Computed values

Formula, Space group, Theory, Calculated band gap [eV], expt.
ordered Hf1.5Zr1.5W2N3S4Br2F, R3, HSE06, 2.0, -
ZnMg2S3, Cc, r2SCAN, 3.6, -
TiCaLi2O4, I-42m, evGW0, 7.8, -
CaSb2O4, C2/m, HSE06, 3.7, -
WMoSe3S, P-6m2, HSE06, 1.1, -
ordered CuAl5Te0.25S7.75, R3m, DD-r²SCANH with spin-orbit coupling, 2.7, -
B4As3P, Pmc21, HSE06, 1.9, -
W4Ti14B4C17, P-3m1, r2SCAN, 0.0, -
W4Mg3Se4S4Cl6, P3, HSE06 with spin-orbit coupling, 2.0, -
aluminum molybdate (Al2Mo3O12), R-3c, DD-r²SCANH with spin-orbit coupling, 7.1, -
calcium dialuminate (CaAl4O7), Cmcm, DD-r²SCANH, 8.3, -
TaTi5CuO13, Cm, HSE06, 2.9, -
Ga15CuAs15At, Cm, r²SCANh, 0.9, -
W17GdS36, P-6m2, r²SCAN+rVV10, 0.0, -
Ni3InSn4Sb, P-3m1, r2SCAN, 0.0, -
CaMnB2O6, R-3, HSE06, 3.9, -
V8Ta6Ge3C10As3, Pm, r2SCAN, 0.0, -
calcium oxide (CaO), I4/m, HSE06, 4.3, CaO (Fm-3m): band gap = 7.0 eV
SnSr4O6, R-3c, evGW0, 5.5, -
ordered Hg0.8Cd0.2S, P3m1, r²SCAN+rVV10, 0.1, -
GdK3I6, C2, r²SCAN+rVV10, 2.6, -
silver sulfide (Ag2S), Cmcm, HSE06, 1.7, Ag2S (α): band gap = 1.0 eV (approximate)
Ge6N7, P6/m, HSE06, 3.0, -
Cu3Cs2O4, C2/m, r²SCAN+U+rVV10, 0.0, -
TlLiNaRbF6, P2_1/c, HSE06, 5.4, -
Ge24N31H, R3m, r2SCAN, 0.8, -
V2Ca3H4Si2O8, P-1, HSE06, 3.3, -
molybdenum trioxide (MoO3), P6_3/m, HSE06, 4.3, "MoO3 (Pnma): band gap = 2.8 eV (powder, diffuse reflectance)"
RbSn2CN3H6Br6, R3, HSE06, 3.3, -
Al8BiAg15B8Se32, P-4, r²SCANh, 1.1, -
LiZn2AlS4, Pmn21, an optimally tuned hybrid with spin-orbit coupling, 5.1, -
Na2BaCuGaSi3, Pmn21, r2SCAN, 0.4, -